Crystal	Space group	Case	measured	Theory	Remark	Result
TiVO₄	#65	(100) face, 9.7-Å-thick slab	-	GGA-PBEsol	-	surface formation energy 0.7 J/m²
CaMgGe	F-43m	(110) surface, 4.8 Å film	-	HSE06@PBE	-	computed energy band gap 0.9 eV
platinum disulfide	#58	(001) face, 5.5-Å-thick slab	-	revPBE	-	work function Φ 4.9 eV
anatase-type zirconia	-	(110) face, 7.1-Å-thick slab	ZrO2 (phase not stated): mean surface energy 0.6 J/m²	PET-OMat-S+D3(BJ) (machine-learned potential)	-	surface formation energy 1.8 J/m²
C54 TiGe2	Fddd	(010) surface, 10.8 Å film	-	PBE+rVV10L	doubtful: it includes the strain energy of another functional's geometry	surface formation energy 1.6 J/m²
iridium oxide	#136	-	formation enthalpy -242 kJ/mol, or -0.837 eV/atom	SevenNet-0 (machine-learned potential)	-	formation energy per atom -0.8 eV atom⁻¹
GeBiSbTe₄	#160	two-dimensional structure, 1 monolayer	bulk GeBiSbTe4 (trigonal, R-3m): band gap 0.2 eV	rVV10	-	computed minimum direct energy gap 0.520 eV
NaAlSi	#67	neutral Naᵢ defect, biaxially strained by -1% in the (110) plane, cell of 24 atoms	-	GGA-PBE	-	density of states within about 0.4 eV of the Fermi energy 0.161 states/eV per atom
ThNi₂	#227	Pt(Ni) defect, on 1 of 16 sublattice sites	-	r2SCAN+rVV10	-	substitution energy -1.3 eV
Y2AlSi2	Immm	(100) surface, 6.1 Å film	-	r²SCAN	doubtful: it includes the strain energy of another functional's geometry	surface formation energy 1.5 J/m²
alpha-silicon nitride	-	-	optical gap 5.6 eV (powder, diffuse reflectance edge)	GGA-PBE	-	computed energy band gap 4.7 eV
Sn₃PbS₂Se₂	-	two-dimensional structure	-	HSE06	doubtful: the step to a band edge, which was taken from another method's bands, may not hold here	computed energy band gap 1.7 eV
Ti₂SiGeO₈	#71	neutral Va(Ti) defect, 36-atom supercell	-	HSEsol	-	computed largest eigenvalue gap in the neighborhood of the Fermi level 1.701 eV; computed HOMO-LUMO gap 0.000 eV; total spin moment per cell 4 μB; largest local spin magnetic moment μ_spin 0.705 μB
Mn2HgSn	Pmmm	Zn substituting for Sn, 1 in 8	-	LDA	-	density of states within about 0.4 eV of the Fermi energy 0.749 states/eV per atom; total spin moment per cell 0.000 μB; largest local spin magnetic moment μ_spin 3.534 μB
CdZnGeO₄	#51	-	-	GGA-PBE	-	isotropic shear modulus μ (Hill approximation) 54.76 GPa; E_Hill 145.4 GPa; polycrystalline Poisson's ratio ν (Hill average) 0.328; longitudinal sound speed in the polycrystalline material 5.907 km/s; polycrystalline transverse sound velocity 2.989 km/s; Debye temperature Θ_D from the average sound velocity 433.7 K
rhombohedral germanium selenide	-	two-dimensional structure, 1 monolayer	-	vdW-DF-C09	doubtful: it includes the strain energy of another functional's geometry	formation energy per atom -0.1 eV atom⁻¹